| compound | symmetry | case | theory | remark | heat of formation [eV per atom] | lab value |
|---|---|---|---|---|---|---|
| Fe5Co2Rh | I4/mmm | - | LDA | - | 0.07 | - |
| SnZnCa | F-43m, No. 216 | - | r2SCAN | - | -0.52 | - |
| PtRh2Ru | I4/mmm, No. 139 | - | OFR2 | doubtful: it includes the strain energy of another functional's geometry | -0.01 | - |
| InPtSr | P-62m, No. 189 | - | SevenNet-0 (machine-learned potential) | - | -0.78 | - |
| LaLi2KI6 | R3, No. 146 | - | PBEsol | - | -1.54 | - |
| AuKRbBr4 | Pmmm, No. 47 | - | WC | - | -1.17 | - |
| In2Ti4C | I4_1/amd, No. 141 | - | MS-B86bl | doubtful: it includes the strain energy of another functional's geometry | -0.48 | - |
| Ca4MgTe5 | Immm | - | PBEsol | - | -1.47 | - |
| GaCuZrSe3 | Cmcm, No. 63 | - | PBEsol | - | -0.79 | - |
| Al6AgNiPt2 | P3m1, No. 156 | - | PET-OMat-S (machine-learned potential) | - | -0.65 | - |
| TaYO4 | I4_1md, No. 109 | - | MACE-MPA-0 (machine-learned potential) | - | -3.34 | TaYO4 (M' monoclinic, P2/c): formation enthalpy = -2067 kJ/mol (powder, 298 K, oxide melt solution calorimetry with literature oxide enthalpies) |
| FeNi3 | P4/nmm, No. 129 | - | SOGGA | doubtful: it includes the strain energy of another functional's geometry | 0.01 | - |
| VCa3N3 | Cmcm, No. 63 | - | HSE06 | - | -1.13 | - |
| TiMoCo6Al4 | I4/mmm | - | PBEsol | - | -0.47 | - |
| TaNaN2 | I-42d, No. 122 | - | PET-OMAD-S (machine-learned potential) | - | -0.96 | - |
| Ag3Au8Sr | Cm, No. 8 | - | r2SCAN | - | -0.22 | - |
| BaNiSi | P4/nmm | - | MACE-MPA-0 (machine-learned potential) | - | -0.47 | - |
| SrAl2O4 | C2 | - | PBEsol | - | -3.11 | SrAl2O4 (P21): formation enthalpy = -2325 kJ/mol (298 K, Barin's thermochemical tables) |
| SnLi2K2Te4 | Fmm2, No. 42 | - | vdW-DF-cx | doubtful: it includes the strain energy of another functional's geometry | -0.80 | - |
| SnSiS3 | R3c, No. 161 | - | r2SCAN+rVV10 | doubtful | -0.50 | - |
| Sc2CF2 | P-3m1, No. 164 | freestanding sheet, 1 layer | LDA | doubtful: it includes the strain energy of another functional's geometry | -2.62 | - |
| GaAlCl4 | P21/c | - | HSE06 | doubtful: it includes the strain energy of another functional's geometry | -1.39 | - |
| Pd4Ti4ZrHf3 | I4mm, No. 107 | - | PBEsol | - | -0.48 | - |
| ZrTiPd2Si4 | Pm | - | r2SCAN+rVV10 | doubtful: it includes the strain energy of another functional's geometry | -0.52 | - |
| HfZrW2C4 | C2/m | - | PET-MAD-S 1.6 (machine-learned potential) | - | -0.52 | - |
| Al3CuRu2 | Pmma, No. 51 | - | MS1 | doubtful: it includes the strain energy of another functional's geometry | -0.65 | - |
| GaCo4Mn3 | I4/mmm, No. 139 | - | r2SCAN+rVV10 | doubtful: it includes the strain energy of another functional's geometry | -0.21 | - |
| AlSc5N6 | Cmmm, No. 65 | - | r2SCAN | - | -2.01 | - |
| BiSc2SbTe6 | Pm, No. 6 | - | r2SCAN+D3(BJ) | - | -0.81 | - |
| NbCr6Ge6 | P6/mmm | - | PBEsol | - | -0.15 | - |
| WNbLiO6 | P-42_1m, No. 113 | - | optB88-vdW | doubtful: it includes the strain energy of another functional's geometry | -2.67 | - |
| CeCs2I6 | Fm-3m, No. 225 | - | PBEsol | - | -1.57 | - |